First-principles data

DFT (PBEsol) run on cubic RhGe [Pm-3m] finished: density of states within about 0.2 eV of the Fermi level = 1.183 states/eV per atom, mean Fermi velocity = 3.502 10⁵ m/s
DFT (PBE) run on Sr2ZnReO6 [Fm-3m] finished: density of states within about 0.2 eV of the Fermi level = 0.414 states/eV per atom, spin polarisation near the Fermi level = 91.32 %, largest spin moment on one atom = 0.750 μB
DFT-LDA run on hexagonal CaCuP [P63/mmc], +1.5% (0001) biaxial strain finished: density of states within about 0.2 eV of the Fermi level = 0.057 states/eV per atom
PW91+U run on tetragonal CdFeO2 [P4/mmm], pressurized to 1.5 GPa finished: density of states within about 0.2 eV of the Fermi level = 0.070 states/eV per atom, spin polarisation near the Fermi level = 63.55 %, largest spin moment on one atom = 3.702 μB
DFT (PBEsol) run on tetragonal TaSe4 [P4/mcc] (remark: doubtful) finished: density of states within about 0.2 eV of the Fermi level = 0.273 states/eV per atom
rSCAN run on hexagonal TiMoGe2 [P-6m2], +0.8% (0001) biaxial strain finished: density of states within about 0.2 eV of the Fermi level = 0.603 states/eV per atom, mean Fermi velocity = 3.742 10⁵ m/s
DFT (PBEsol) run on rhombohedral La2TiFeO6 [R-3], +1% (0001) biaxial strain finished: density of states within about 0.2 eV of the Fermi level = 0.315 states/eV per atom, spin polarisation near the Fermi level = -100 %, largest spin moment on one atom = 3.538 μB, energy relative to the unstrained cell = 1.780 meV/atom, mean in-plane stress, positive in tension = 2.841 GPa
DFT (r2SCAN) run on orthorhombic ordered Ta0.5Nb0.5O2 [Cmmm] finished: density of states within about 0.2 eV of the Fermi level = 0.449 states/eV per atom
LDA (VWN) run on tetragonal ZrSiTe [P4/nmm], cell parameters taken from ZrSiSe finished: density of states within about 0.2 eV of the Fermi level = 0.274 states/eV per atom
DFT (PBEsol) run on rutile VO2 [P42/mnm], -1.2% uniaxial strain along [001] finished: density of states within about 0.2 eV of the Fermi level = 0.522 states/eV per atom, spin polarisation near the Fermi level = 84.20 %, largest spin moment on one atom = 0.900 μB, energy relative to the unstrained cell = 1.561 meV/atom, uniaxial stress, positive in tension = -4.266 GPa
rev-vdW-DF2 run on hexagonal AlZrGeN [P-6m2], pressurized to 1.5 GPa finished: density of states within about 0.2 eV of the Fermi level = 0.305 states/eV per atom
DFT (PBEsol) run on MnCoNi [I4mm] (remark: doubtful) finished: density of states within about 0.2 eV of the Fermi level = 1.412 states/eV per atom, mean Fermi velocity = 2.466 10⁵ m/s
RPBE run on fcc Cu finished: density of states within about 0.2 eV of the Fermi level = 0.299 states/eV per atom, mean Fermi velocity = 11.17 10⁵ m/s, Young's modulus (Hill average) = 117.7 GPa, elastic constant C11 = 146.8 GPa, elastic constant C12 = 108.4 GPa, elastic constant C44 = 75.85 GPa; vs experimental value: Young's modulus 124 GPa (wire), C11 168 GPa (fcc, single crystal, 298 K), C12 122 GPa, C44 75.4 GPa (fcc)
optB88-vdW run on rhombohedral CuAlOS [R3m] finished: density of states within about 0.2 eV of the Fermi level = 0.101 states/eV per atom
DFT-LDA run on tetragonal Co3Au3PdZn [P4mm] finished: density of states within about 0.2 eV of the Fermi level = 1.091 states/eV per atom, spin polarisation near the Fermi level = -73.17 %, largest spin moment on one atom = 1.763 μB
DFT (PBE) run on tetragonal HfZrCu2Si4 [P4mm], +2% (001) biaxial strain, out-of-plane dimension fixed finished: density of states within about 0.2 eV of the Fermi level = 0.408 states/eV per atom, energy relative to the unstrained cell = 11.70 meV/atom, mean in-plane stress, positive in tension = 5.882 GPa
DFT (PBE) run on NiSi [P63/mmc] finished: density of states within about 0.2 eV of the Fermi level = 0.500 states/eV per atom, mean Fermi velocity = 6.835 10⁵ m/s, energy relative to the Pnma structure = 480.1 meV/atom
DFT (PBE) run on PdNiGe2 [Pmn21], +4.5% uniaxial strain along [001] finished: density of states within about 0.2 eV of the Fermi level = 0.309 states/eV per atom
MS2 run on Si4GeC3 [P-43m], -3% biaxial strain in the (001) plane finished: density of states within about 0.2 eV of the Fermi level = 0.111 states/eV per atom
AM05 run on cubic ordered MnHg0.5Cd0.5 [Fm-3m] finished: density of states within about 0.2 eV of the Fermi level = 0.576 states/eV per atom, mean Fermi velocity = 4.097 10⁵ m/s, largest spin moment on one atom = 3.793 μB
DFT (PBEsol) run on B2 RuSi (remark: doubtful) finished: density of states within about 0.2 eV of the Fermi level = 0.112 states/eV per atom
SCAN run on rhombohedral LuWAs3 [R-3c], pressurized to 8 GPa finished: density of states within about 0.2 eV of the Fermi level = 0.623 states/eV per atom
DFT (PBEsol) run on orthorhombic NiAuSn8 [C222], -2.25% strain applied along the [010] axis finished: density of states within about 0.2 eV of the Fermi level = 0.378 states/eV per atom, uniaxial stress, positive in tension = -2.091 GPa
DFT-LDA run on trigonal VSnS4 [P-3m1], +1% strain applied along the [1-100] axis finished: density of states within about 0.2 eV of the Fermi level = 0.351 states/eV per atom, spin polarisation near the Fermi level = 73.72 %, largest spin moment on one atom = 0.985 μB